Simulation summary

At the HSE level, As substituting for Cu in delafossite ScCuO2 [R-3m] (1 in 7) (remark: doubtful: differences from other cells or methods may come from unequal k-meshes, smearings or other settings) shows a largest local spin magnetic moment μ_spin of 0.428 μ_B.
According to GGA-PBEsol, KLiMnCl6(11-20) [P312] (9.3 Å slab) has a largest local spin magnetic moment μ_spin of 2.761 μ_B.
According to r²SCAN, AcCuF6 [R-3m] has a largest local spin magnetic moment μ_spin of 1.162 μ_B.
According to mTASK, a substitutional platinum impurity at the zinc site in zinc monoxide [F-43m] (1 in every 16 substituted) has a largest local spin magnetic moment μ_spin of 1.283 μ_B.
At the r²SCAN level, CuSiO3 [Pmma] (remark: not the ground state) shows a largest local spin magnetic moment μ_spin of 0.695 μ_B.
According to GGA-PBEsol, a neutral H interstitial in K2MnSe2 [Ibam] (30-atom cell) (remark: not the ground state; doubtful) has a largest local spin magnetic moment μ_spin of 4.211 μ_B.
According to HSE, a neutral manganese-on-cobalt antisite defect in MnFe4CoNi2 [P2/m] (32-atom host supercell) has a largest local spin magnetic moment μ_spin of 3.652 μ_B.
At the HSE12s level, a substitutional iridium impurity at the platinum site in PtPdF5 [C2/c] (1 in every 4 substituted) shows a largest local spin magnetic moment μ_spin of 1.370 μ_B.
According to r²SCAN, Ba2CaFeSe6 [C2/m] has a largest local spin magnetic moment μ_spin of 3.290 μ_B.
According to r2SCAN+rVV10, MnPbTeO6(11-20) [P312] (5.1 Å slab) (remark: not the ground state; doubtful: the result may have an error that comes from the set-up or the analysis) has a largest local spin magnetic moment μ_spin of 2.371 μ_B.
According to HSE, VW4O12 [I4/mmm] has a largest local spin magnetic moment μ_spin of 2.043 μ_B.
According to HSE, the (11-20) surface of GdCuGe [P63/mmc] (4.2 Å film) has a largest local spin magnetic moment μ_spin of 7.072 μ_B.
At the r2SCAN-L level, MnGe2Cl6 [C2/m] shows a largest local spin magnetic moment μ_spin of 4.493 μ_B.
According to GGA-PBEsol, the (001) surface of γ-MnO2 [C2/m] (10.5 Å film) (remark: not the ground state) has a largest local spin magnetic moment μ_spin of 2.588 μ_B.
According to r2SCAN+SOC, copper(II) tantalate(001) [P-1] (5.9 Å slab) (remark: not the ground state) has a largest local spin magnetic moment μ_spin of 0.687 μ_B and a largest magnitude of the atomic orbital moment μ_L of 0.036 μ_B.
According to r2SCAN+rVV10, NaMnGe2O6 [C2/c] has a largest local spin magnetic moment μ_spin of 3.444 μ_B. In the lab, it shows an ordered moment of 1.92 μB (for Mn, 3 K, neutron powder diffraction).
According to PBEsol+SOC, Y3CoAlS7 [P63] has a largest local spin magnetic moment μ_spin of 0.779 μ_B and a largest magnitude of the atomic orbital moment μ_L of 0.053 μ_B.
According to DFT-LDA, NaCaCrH6 [F-43m] has a largest local spin magnetic moment μ_spin of 2.724 μ_B.
At the r²SCAN level, neodymium oxysulphide(10-11) [P-3m1] (6.0 Å slab) (remark: doubtful: the cell isn't fully relaxed) shows a largest local spin magnetic moment μ_spin of 2.890 μ_B.
At the N12-SX level, Mg4VO5 [I4/m] (remark: not the ground state) shows a largest local spin magnetic moment μ_spin of 2.594 μ_B.
According to HSE, the (010) surface of Hf2WTiO8 [Imm2] (10.1 Å film) has a largest local spin magnetic moment μ_spin of 0.433 μ_B.
According to GGA-PBEsol, wolframite nickel tungsten oxide(010) (16.9 Å slab) (remark: not the ground state) has a largest local spin magnetic moment μ_spin of 1.537 μ_B.
At the GGA-PBEsol level, a (001) film of Tm (about 8 Å thick, with Zr for the outermost Tm) shows a largest local spin magnetic moment μ_spin of 1.319 μ_B.
At the r²SCAN level, Y2MnSe4 [Fd-3m] shows a largest local spin magnetic moment μ_spin of 4.499 μ_B.
At the DFT-LDA level, Mg2ZnCoF8 [P-1] shows a largest local spin magnetic moment μ_spin of 2.603 μ_B.
At the AM05 level, LaMoO4 [I4_1/amd] shows a largest local spin magnetic moment μ_spin of 0.652 μ_B.
According to r²SCAN, HfMoO4(110) [I4_1/amd] (5.3 Å slab) has a largest local spin magnetic moment μ_spin of 1.431 μ_B.
At the HSE level, NaTbS2 [R-3m] shows a largest local spin magnetic moment μ_spin of 5.985 μ_B.
At the mTASK level, a substitutional niobium impurity at the magnesium site in cubic dimagnesium silicide (with 3.85% niobium) shows a largest local spin magnetic moment μ_spin of 1.638 μ_B.
According to r2SCAN+rVV10, chromous bromide(001) [P4_2/mnm] (7.5 Å slab) has a largest local spin magnetic moment μ_spin of 3.919 μ_B.
At the GGA-PBEsol level, the (100) surface of GdAlO3 perovskite [Pnma] (10.6 Å film) shows a largest local spin magnetic moment μ_spin of 6.869 μ_B.
At the HSE level, Fe2Pd5(001) [C2/c] (10.5 Å slab) (remark: doubtful: the result may have an error that comes from the set-up or the analysis) shows a largest local spin magnetic moment μ_spin of 3.712 μ_B.